Simulation summary

With GGA-PBEsol, we obtain for Hg2STe (Pmn21) (at 1.5 GPa) a theoretical energy band gap of 0.00 eV.
Calculations on Ni2Ta4S7O5 (Amm2) with MGGAC yield an average DOS within approximately ±0.4 eV of the Fermi level of 0.173 states/eV per atom and a maximum site-projected spin moment of 1.021 μB.
Calculations on chalcopyrite copper indium diselenide with HLE17 yield a theoretical smallest valence-to-conduction band gap at the same k-point of 0.463 eV. Experimentally, it has a band gap of 1.01 eV (tetragonal, direct).
Calculations on AgZn2InO4 (I-42m) with DFT-LDA (remark: without LO-TO splitting) yield a highest optical phonon frequency at Γ of 578 cm-1.
With GGA-PBEsol, we obtain for WPd3 (P6_3/mmc) (remark: without LO-TO splitting) a highest optical phonon frequency at Γ of 240 cm-1.
With r2SCAN meta-GGA, we obtain for CaZnAgSi2 (I-4m2) an average volume per atom of 18.4 A^3/atom.
With r2SCAN meta-GGA, we obtain for RuPb2 (I4/mcm) (under 6 GPa pressure) an average DOS within approximately ±0.2 eV of the Fermi level of 0.751 states/eV per atom.
With SevenNet-0 (machine-learned potential), we obtain for magnesium nitride (P6_3/mmc) (biaxially strained by -1.5% in the (0001) plane) an average volume per atom of 12.6 A^3/atom.
Calculations on PtGa (P63/mmc) with DFT-LDA yield an average volume per atom of 16.2 A^3/atom.
Calculations on NaTl2AlF6 (Fm-3m) with HSE06+BSE yield a n(589 nm) with excitonic effects of 1.891.
With PET-OMat-S (machine-learned potential), we obtain for Ba2OS (R-3m) a lowest q = 0 optical phonon frequency ν_opt (minus sign if imaginary) of 62.05 cm-1.
Calculations on Y3CuO6 (P2/m) with DD-r2SCANH yield a theoretical energy band gap of 2.71 eV.
Calculations on Ga4AlBAs6 (P3m1) (with the lattice vectors of Ga4AlBP6) with HSE06 hybrid DFT yield a theoretical smallest valence-to-conduction band gap at the same k-point of 0.979 eV.
Calculations on Cd2Zn3STe4 (R3m) with DFT-LDA yield a ΔE_f of -0.42 eV atom⁻¹.
Calculations on MgGa2 (P6/mmm) with HSE06 hybrid DFT yield a lowest q = 0 optical phonon frequency ν_opt (minus sign if imaginary) of 53.38 cm-1.
Calculations on AlN (F-43m) (at 1.5 GPa) with GGA-PBEsol yield a theoretical smallest valence-to-conduction band gap at the same k-point of 4.140 eV. Experimentally, AlN (F-43m) has a smallest direct gap of 5.93 eV (film, spectroscopic ellipsometry).
Calculations on Pb6S2Se3Te (P2/m) with r2SCAN+rVV10 yield an average volume per atom of 28.8 A^3/atom.
Calculations on In6WO12 (R-3) (under uniaxial strain of -2.4% in the [0001] direction) with GGA-PBEsol yield a strain energy E_s of 4.546 meV/atom and a uniaxial stress (tension positive) of -4.968 GPa.
Calculations on AgTlGeCl6 (P312) with r2SCAN meta-GGA yield a reciprocal of the direction-averaged inverse hole effective mass of 1.754 mₑ.
Calculations on In4SiGe3P4 (Cm) with GGA-PBEsol (remark: doubtful: the gap is so narrow that the bands may be inverted) yield a reciprocal of the direction-averaged inverse hole effective mass of 0.075 mₑ.
With optB86b-vdW, we obtain for Cu2HgGeSe2Te2 (Fmm2) (remark: doubtful: it includes the strain energy of another functional's geometry) a ΔE_f of -0.12 eV atom⁻¹.
With GGA-PBEsol, we obtain for RuRhGa2 (P4/mmm) an electrical resistivity at 300 K of 6.3 micro-ohm cm.
With GGA-PBEsol, we obtain for RuLiZn2 (P4/mmm) (remark: doubtful) a mean Fermi velocity ⟨v_F⟩ of 5.037 10⁵ m/s.
With r2SCAN+SOC, we obtain for Ba2Rh2Ga (R-3m) an average DOS within approximately ±0.2 eV of the Fermi level of 0.564 states/eV per atom.
Calculations on TlSbBr6 (C2/m) with r2SCAN meta-GGA (remark: doubtful) yield a reciprocal of the direction-averaged inverse hole effective mass of 1.408 mₑ.
Calculations on Ag8Te3Se (P1) with PET-OMAD-S+D3(BJ) (machine-learned potential) yield a bulk modulus B_0 of 60 GPa.
Calculations on Rb2SrMgBi2 (P-4m2) with GGA-PBEsol yield an elastic modulus C33 of 28.15 GPa, an elastic modulus C44 of 6.59 GPa, a ν_H of 0.274, a longitudinal acoustic velocity (polycrystalline average) of 2.513 km s⁻¹, a transverse acoustic velocity v_T in polycrystalline form of 1.401 km s⁻¹ and an elastic-constant Debye temperature T_D of 135.5 K.
With HSE06 hybrid DFT, we obtain for Ti2GaAl (Fm-3m) (with the lattice vectors of Sc2GaAl) a theoretical energy band gap of 0.00 eV.
Calculations on Ga3BP4 (Amm2) with r2SCAN meta-GGA (remark: without LO-TO splitting) yield a highest optical phonon frequency at Γ of 610 cm-1.
Calculations on Sn3Si6C (Imm2) (+3% biaxial strain in the (001) plane, other dimensions held) with rev-vdW-DF2 yield an average DOS within approximately ±0.2 eV of the Fermi level of 0.153 states/eV per atom, a strain energy E_s of 19.77 meV/atom and a mean in-plane stress (negative in compression) of 4.383 GPa.
With r2SCAN+rVV10, we obtain for AuTlBr4 (C2/m) a conduction-band effective mass of 0.64 mₑ.
Calculations on Pt2Zn2Ge (P-3m1) with r2SCAN+SOC yield an average DOS within approximately ±0.2 eV of the Fermi level of 0.337 states/eV per atom.